First-principles data

formula, space group, case, functional, remark, result, measured
Cd3MgSSe3, P3m1, -, PET-MAD-S 1.6 (machine-learned potential), -, atomic volume 27 Å3/atom, -
manganese molybdenum phosphide (MnMoP2), No. 194, -, DFT (LDA), -, density of electronic states g(E) within roughly 0.2 eV on either side of the Fermi level 0.570 states/eV per atom; largest local spin magnetic moment μ_spin 1.204 Bohr magnetons, -
Ga3InPSb3, No. 38, -, rSCAN, -, median ħω of optical transitions 3.407 eV, -
Mn3AsCl2Br, Pm, -1.5% biaxial strain in the (010) plane, PBEsol+DMFT, -, largest local d moment surviving at long times in the paramagnet 4.829 Bohr magnetons; maximum instantaneous local moment of a d shell 4.847 Bohr magnetons, -
GeN2Ti4, No. 63, -, DFT (r2SCAN), -, density of electronic states g(E) within roughly 0.4 eV on either side of the Fermi level 0.478 states/eV per atom, -
Sc5RhZn4, P4/mmm, -, DFT (PBEsol), -, E_f -0.5 eV atom⁻¹, -
cesium rubidium nickel chloride (CsRbNiCl5), No. 44, -, hybrid DFT (HSE06), -, total magnetic moment per atom 0.1 μB/atom, -
BiO4Sb, No. 36, -, DFT (PBEsol), without LO-TO splitting, highest Γ-point phonon frequency 783 1/cm, "BiO4Sb (C2/c): highest zone-centre phonon = 783 cm⁻¹ (powder, Raman)"
Li3O4P, No. 62, -, DFT (r2SCAN), -, calculated bandgap 6.7 eV, "optical gap = 8.16 eV (single crystal, 293 K, optical absorption edge at K = 100 cm-1)"
Ag3SO4F, P-43m, -, DFT (PBEsol), -, atomic volume 14 Å3/atom, -
tungsten vanadium oxide (WVO4), No. 109, -, DFT (PBEsol), -, E_f -2.2 eV atom⁻¹, -
yttrium scandium gallium carbide (YSc2GaC), No. 123, keeping the YSc2AlC lattice, DFT (PBEsol), -, density of electronic states g(E) within roughly 0.2 eV on either side of the Fermi level 0.263 states/eV per atom; VRH shear modulus G 76.18 GPa; modulus of elasticity (Hill average) 178.5 GPa; C11 202.9 GPa; C12 45.67 GPa; C13 26.54 GPa, -
gallium scandium oxide (GaScO3), No. 160, -, LAK, -, electron effective mass 0.30 mₑ, -
Ge3Mg4Se5Te2, No. 160, "-3% biaxial strain parallel to (0001), zero out-of-plane strain", DFT (r2SCAN), -, directionally averaged hole effective mass (harmonic mean) 0.689 mₑ; strain energy per atom 20.36 meV per atom; mean in-plane stress (negative in compression) -5.001 GPa, -
CaGeSe2, No. 227, -, DFT (LDA), -, electron effective mass 0.26 mₑ, -
TiAuIn2 intermetallic, No. 123, -, RPA@r2SCAN, -, E_f -0.3 eV atom⁻¹, -